Computed values

Mg$_4$Bi$_2$O (space group #139)
functional: MACE-MPA-0 (machine-learned potential)
bulk modulus: 42 GPa

Ba$_2$AuO$_2$Cl (space group #166), +1% biaxial strain in the (11-20) plane
functional: GGA-PBEsol
lowest optical phonon at the zone centre (negative if imaginary): 40.58 cm⁻¹
mean electronic relative permittivity: 3.773
long-wavelength refractive index (mean over directions): 1.942

CdZn$_3$O$_4$ (space group #115)
functional: N12-SX
computed band gap: 1.90 eV
experiment: CdZn3O4 (alloy, P63mc): band gap 2.46 eV (film, near-band-edge luminescence)

CsYRuH$_6$ (space group #216)
functional: HSE
computed smallest direct gap: 3.021 eV
hole mass (harmonic mean over directions): 3.269 m_e